First-principles data

optB88-vdW gives Cs4IrS4 (C2/m, no. 12) (remark: not the ground state) a largest on-site spin moment of 1.369 μ_B. MN15 predicts that β-Mn2V2O7 (C2/m) (-2.4% biaxial strain in the (001) plane, other dimensions held) has a largest on-site spin moment of 4.537 μ_B, a strain energy of 12.22 meV atom⁻¹ and a mean biaxial stress (tension positive) of -5.645 GPa. Experimentally, unstrained Mn2V2O7 (alpha, triclinic, P-1) has an ordered moment of 5.19 μB (single crystal, for Mn, 4 K, single-crystal neutron diffraction refinement). DFT-HSE06 gives BaTaCoO6 (P312, no. 149) (UUD spin structure) a largest on-site spin moment of 1.804 μ_B. DFT-r2SCAN gives CsRbCdNiF6 (F-43m, no. 216) (magnetic moments reversed on every other (111) plane) a largest on-site spin moment of 1.757 μ_B and an energy with respect to the ferromagnetically initialized state of -3.75 meV per Ni atom. rev-vdW-DF2 gives manganese disulfide (P63mc, no. 186) (spin spiral, turn angle 90°) a largest on-site spin moment of 2.720 μ_B and an energy difference ΔE with respect to the FM-initialised solution of -2.424 meV per Mn atom. Measurements on MnS2 (Pa-3) find an ordered moment of 5 μB (for Mn, 4.2 K). PBEsol+U predicts that Cs2NpBr6 (Fm-3m, no. 225) (remark: not the ground state) has a largest on-site spin moment of 3.314 μ_B. rVV10 gives AlVCl4I2 (C2/m, no. 12) (at the lattice parameters of VCrCl4I2) a largest on-site spin moment of 1.822 μ_B. DFT-r2SCAN predicts that CrHfF6 (I4/mmm, no. 139) (under 3 GPa pressure) has a largest on-site spin moment of 3.096 μ_B. r²SCAN+rVV10 gives CdMn3Se2Te2 (R3m, no. 160) (remark: not the ground state) a largest on-site spin moment of 4.602 μ_B. HISS predicts that Li14Mn2O9 (P-3, no. 147) has a largest on-site spin moment of 4.119 μ_B. DFT (LDA) gives iron(II) pyrophosphate (C2/m, no. 12) (+0.5% axial strain in the [010] direction) a largest on-site spin moment of 3.591 μ_B, a strain energy of 0.082 meV atom⁻¹ and a uniaxial normal stress (compression negative) of 0.437 GPa. DFT-HSE06 predicts that RaCrS2 (P4/nmm, no. 129) (magnetic ordering: ferromagnetic) has a largest on-site spin moment of 3.531 μ_B. DFT-HSE06 gives Cr2NbTe6 (P-31m, no. 162) (remark: not the ground state) a largest on-site spin moment of 3.151 μ_B. HSE06+D3(BJ) gives C10H6Cl2CuI4N2 (P-1, no. 2) a largest on-site spin moment of 0.653 μ_B. DFT-HSE06 gives CaMnSb2 (P4/nmm, no. 129) (+3% (001) biaxial strain) a largest on-site spin moment of 4.311 μ_B. DFT-r2SCAN predicts that MoPO5 (C2/c, no. 15) has a largest on-site spin moment of 0.946 μ_B.